Computed values

[Boltzmann equation in r2SCAN] ZnAs2 [P21/c]: wave-like tunneling fraction of the lattice thermal conductivity at room temperature from the Boltzmann transport equation with r2SCAN = 2.00 %, max-to-min anisotropy ratio of the phonon thermal conductivity at room temperature from r²SCAN BTE calculations = 1.31, lattice contribution to the thermal conductivity along the least conducting axis at room temperature, calculated by solving the BTE with the r²SCAN functional = 9.36 W/(m·K), mean relative phonon linewidth at room temperature (BTE, r2SCAN) = 1.00 %, orientationally averaged κ_lat at room temperature from r2SCAN = 10.42 W/(m·K)
[DFT-r2SCAN] tetragonal Pd4As [P-421c, no. 114]: calculated energy band gap = 0.00 eV
[r2SCAN+U] monoclinic RbNa2VO4 [P21/m, no. 11]: theoretical density = 3.23 g/cm^3
[Boltzmann equation in r2SCAN] La3FeO6 [Cmc21]: wave-like tunneling fraction of the lattice thermal conductivity at room temperature from the Boltzmann transport equation with r2SCAN = 11.91 %, mean relative phonon linewidth at room temperature (BTE, r2SCAN) = 2.58 %
[DFT-r2SCAN] HfPdSi [Pnma]: mean atomic volume = 16.0 Å^3/atom; vs experimental value: volume 16.05 Å³/atom (diffraction)
[DFT-r2SCAN] orthorhombic Dy4CoCu3 [Pmm2, no. 25]: shear modulus G = 23 GPa, elastic modulus = 63 GPa
[DFT-r2SCAN] (11-20) rhombohedral Fe7Pt6 surface [R-3m, no. 166]: workfunction = 4.38 eV
[r2SCAN+rVV10] rhombohedral Li2BaMg2Ge2 [R-3m, no. 166]: E_f = -0.51 eV/atom
[DFT-r2SCAN] Ag4Zn3 [I4/mmm], (105) surface: workfunction = 4.41 eV
[r2SCAN+U] monoclinic Mg2VO3 [C2/m, no. 12]: net magnetic moment μ = 0.00 μ_B/atom
[a fit to the RPA's screening (on r2SCAN's bands)] tetragonal ordered Mg0.25Cd0.5Zn0.25Te [I-4, no. 82]: screening wavenumber = 1.12 Å⁻¹
[r2SCAN+rVV10] tetragonal Li2MgF4 [P4122, no. 91], temperature: 300: r2SCAN-BTE phonon thermal conductivity at room temperature, maximised over all directions = 5.66 W/(m·K), average LTC at room temperature excluding isotope scattering, from r2SCAN Boltzmann transport calculations = 5.31 W/(m·K), four-phonon scattering rate of heat-carrying phonons normalized to their total rate at room temperature (Boltzmann equation, r2SCAN functional) = 7.3 %, mean free path above which phonons carry half of the heat at room temperature (Boltzmann transport, r²SCAN) = 27.4 nm, r2SCAN phonon thermal conductivity in the a direction at room temperature from Boltzmann transport theory = 5.11 W/(m·K), lattice thermal conductivity along the b axis at room temperature (BTE, r2SCAN) = 5.11 W/(m·K)